Simulation summary

When cubic SnPbLa6 in #225 is calculated with r²SCAN, the largest site-resolved magnetic moment is 0.16 μ_B, the magnetisation μ_0M is 0.07 T, the abs(P(E_F)) is 12 % and the energetic preference for ferromagnetism over the lowest-lying alternative ordering is 4 meV per magnetic atom. When cubic CoLaH3 in #221 is calculated with r²SCAN, the largest site-resolved magnetic moment is 1.23 μ_B, the magnetisation μ_0M is 0.00 T, the abs(P(E_F)) is 0.0 % and the energetic preference for ferromagnetism over the lowest-lying alternative ordering is -177.6 meV per magnetic atom. We ran r²SCAN on tetragonal CoLaN in #131 and found that its largest site-resolved magnetic moment is 1.41 μ_B, its magnetisation μ_0M is 0.00 T, its abs(P(E_F)) is 0.0 % and its energetic preference for ferromagnetism over the lowest-lying alternative ordering is -8 meV per magnetic atom. When orthorhombic CoYbC2 in #38 is calculated with r²SCAN, the largest site-resolved magnetic moment is 0.50 μ_B, the magnetisation μ_0M is 0.23 T, the abs(P(E_F)) is 39 % and the energetic preference for ferromagnetism over the lowest-lying alternative ordering is 6 meV per magnetic atom. When monoclinic nickel chromate (NiCrO4) in #13 is calculated with r²SCAN+rVV10, the largest site-resolved magnetic moment is 1.43 μ_B, the magnetisation μ_0M is 0.00 T and the energetic preference for ferromagnetism over the lowest-lying alternative ordering is -16 meV per magnetic atom. Experimentally, Cr2Se3 (R-3) has an ordered moment of 2.6 μB (for Cr, 6.5 K, quoted from the magnetic structure study of Adachi et al.). We ran r²SCAN+rVV10 on rhombohedral dichromium triselenide and found that its largest site-resolved magnetic moment is 2.99 μ_B, its magnetisation μ_0M is 0.70 T, its abs(P(E_F)) is 99 % and its energetic preference for ferromagnetism over the lowest-lying alternative ordering is 7 meV per magnetic atom. We ran r²SCAN on tetragonal ReOsO6 in #123 (remark: the magnetic order is undecided) and found that its largest site-resolved magnetic moment is 0.16 μ_B, its magnetisation μ_0M is 0.00 T, its abs(P(E_F)) is 0.0 % and its energetic preference for ferromagnetism over the lowest-lying alternative ordering is -0.6 meV per magnetic atom. We ran BEEF-vdW on cubic AgLaH3 in #221 and found that its largest site-resolved magnetic moment is 0.26 μ_B, its magnetisation μ_0M is 0.12 T, its abs(P(E_F)) is 31 % and its energetic preference for ferromagnetism over the lowest-lying alternative ordering is 10 meV per magnetic atom. In experiments on CoNaF3 (Pnma), the ordered moment is 3.4 μB (for Co, 4.2 K). We ran r²SCAN+U on CaIrO3-type CoNaF3 and found that its largest site-resolved magnetic moment is 2.63 μ_B, its magnetisation μ_0M is 0.00 T and its energetic preference for ferromagnetism over the lowest-lying alternative ordering is -9 meV per magnetic atom. When tetragonal AgFeNa2As2 in #115 is calculated with r²SCAN, the largest site-resolved magnetic moment is 3.34 μ_B, the magnetisation μ_0M is 0.00 T and the energetic preference for ferromagnetism over the lowest-lying alternative ordering is -252 meV per magnetic atom. When tetragonal Co2ZrGe2 in #139 is calculated with r²SCAN, the largest site-resolved magnetic moment is 0.61 μ_B, the magnetisation μ_0M is 0.00 T, the abs(P(E_F)) is 0.0 % and the energetic preference for ferromagnetism over the lowest-lying alternative ordering is -6 meV per magnetic atom. When cubic NiSrO2 in #227 is calculated with r²SCAN+U, the largest site-resolved magnetic moment is 1.71 μ_B, the magnetisation μ_0M is 0.47 T and the energetic preference for ferromagnetism over the lowest-lying alternative ordering is 2 meV per magnetic atom. When orthorhombic Mn2NbB4 in #71 is calculated with r²SCAN, the largest site-resolved magnetic moment is 2.37 μ_B, the magnetisation μ_0M is 0.88 T, the abs(P(E_F)) is 26 % and the energetic preference for ferromagnetism over the lowest-lying alternative ordering is 62 meV per magnetic atom. We ran r²SCAN on tetragonal RuCeSi3 in #107 (remark: the magnetic order is undecided) and found that its largest site-resolved magnetic moment is 0.69 μ_B, its magnetisation μ_0M is 0.09 T, its abs(P(E_F)) is 57 % and its energetic preference for ferromagnetism over the lowest-lying alternative ordering is 1 meV per magnetic atom. We ran r²SCAN on Lu2Ni3B6 in Cmmm (remark: the magnetic order is undecided) and found that its largest site-resolved magnetic moment is 0.23 μ_B, its magnetisation μ_0M is 0.05 T, its abs(P(E_F)) is 10 % and its energetic preference for ferromagnetism over the lowest-lying alternative ordering is 1 meV per magnetic atom. When tetragonal vanadium dihydride (VH2) in #139 is calculated with r²SCAN+rVV10, the largest site-resolved magnetic moment is 1.29 μ_B, the magnetisation μ_0M is 0.00 T, the abs(P(E_F)) is 0.0 % and the energetic preference for ferromagnetism over the lowest-lying alternative ordering is -125 meV per magnetic atom. When Cr4Se5Br2 in C2/m is calculated with r²SCAN+rVV10, the largest site-resolved magnetic moment is 2.93 μ_B, the magnetisation μ_0M is 0.00 T and the energetic preference for ferromagnetism over the lowest-lying alternative ordering is -8.7 meV per magnetic atom. In experiments on MnNiF6 (R-3), the saturation moment per atom is 0.569 μB (LiSbF6 type, 4.2 K, magnetization vs 1/H). When rhombohedral MnNiF6 in #148 is calculated with r²SCAN, the largest site-resolved magnetic moment is 2.51 μ_B, the magnetisation μ_0M is 0.64 T and the energetic preference for ferromagnetism over the lowest-lying alternative ordering is 1 meV per magnetic atom. We ran r²SCAN on K2Ra in P63/mmc and found that its largest site-resolved magnetic moment is 0.06 μ_B, its magnetisation μ_0M is 0.01 T and its abs(P(E_F)) is 22 %. When orthorhombic vanadyl hydroxide (VO(OH)2) in #38 is calculated with r²SCAN+rVV10, the largest site-resolved magnetic moment is 0.69 μ_B, the magnetisation μ_0M is 0.00 T and the energetic preference for ferromagnetism over the lowest-lying alternative ordering is -13 meV per magnetic atom. When monoclinic V5Te4 in #12 is calculated with r²SCAN, the largest site-resolved magnetic moment is 2.30 μ_B, the magnetisation μ_0M is 0.17 T and the abs(P(E_F)) is 44 %. In the lab, Mn2CaSb2 (P-3m1) shows an ordered moment of 3.46 μB (for Mn, neutron diffraction). When trigonal Mn2CaSb2 in #164 is calculated with r²SCAN, the largest site-resolved magnetic moment is 4.24 μ_B, the magnetisation μ_0M is 0.00 T and the energetic preference for ferromagnetism over the lowest-lying alternative ordering is -235 meV per magnetic atom. We ran r²SCAN on Sc3FeC4 in Immm and found that its largest site-resolved magnetic moment is 2.26 μ_B, its magnetisation μ_0M is 0.06 T, its abs(P(E_F)) is 4 % and its energetic preference for ferromagnetism over the lowest-lying alternative ordering is -42.5 meV per magnetic atom. We ran r²SCAN on cubic Fe8Ti3ScSi4 in #221 (remark: the magnetic order is undecided) and found that its largest site-resolved magnetic moment is 0.11 μ_B, its magnetisation μ_0M is 0.04 T, its abs(P(E_F)) is 57 % and its energetic preference for ferromagnetism over the lowest-lying alternative ordering is 1 meV per magnetic atom. When CsFe2P2 in I4/mmm is calculated with r²SCAN+rVV10, the largest site-resolved magnetic moment is 2.46 μ_B, the magnetisation μ_0M is 0.00 T, the abs(P(E_F)) is 0.0 % and the energetic preference for ferromagnetism over the lowest-lying alternative ordering is -228 meV per magnetic atom. When rhombohedral FeMgO3 in #146 is calculated with r²SCAN+U, the largest site-resolved magnetic moment is 3.77 μ_B, the magnetisation μ_0M is 0.95 T and the energetic preference for ferromagnetism over the lowest-lying alternative ordering is 1 meV per magnetic atom. When tetragonal CoLi2F4 in #139 is calculated with r²SCAN+U, the largest site-resolved magnetic moment is 2.61 μ_B, the magnetisation μ_0M is 0.00 T and the energetic preference for ferromagnetism over the lowest-lying alternative ordering is -39.2 meV per magnetic atom. When orthorhombic MnLuB2 in #62 is calculated with r²SCAN, the largest site-resolved magnetic moment is 2.40 μ_B and the abs(P(E_F)) is 0.0 %. When tetragonal NiYbN in #131 is calculated with r²SCAN (remark: the magnetic order is undecided), the largest site-resolved magnetic moment is 0.13 μ_B, the magnetisation μ_0M is 0.00 T, the abs(P(E_F)) is 29 % and the energetic preference for ferromagnetism over the lowest-lying alternative ordering is -0.1 meV per magnetic atom. We ran r²SCAN on Yb3LuPd4 in Im-3m (remark: the magnetic order is undecided) and found that its largest site-resolved magnetic moment is 0.33 μ_B, its magnetisation μ_0M is 0.03 T, its abs(P(E_F)) is 28 % and its energetic preference for ferromagnetism over the lowest-lying alternative ordering is 0.0 meV per magnetic atom. We ran r²SCAN on cubic NpS2 in #225 and found that its largest site-resolved magnetic moment is 2.96 μ_B, its magnetisation μ_0M is 0.51 T and its energetic preference for ferromagnetism over the lowest-lying alternative ordering is 10 meV per magnetic atom. We ran r²SCAN on monoclinic ordered CrSe0.5S0.5 in #5 and found that its largest site-resolved magnetic moment is 3.35 μ_B, its magnetisation μ_0M is 0.00 T and its energetic preference for ferromagnetism over the lowest-lying alternative ordering is -54 meV per magnetic atom.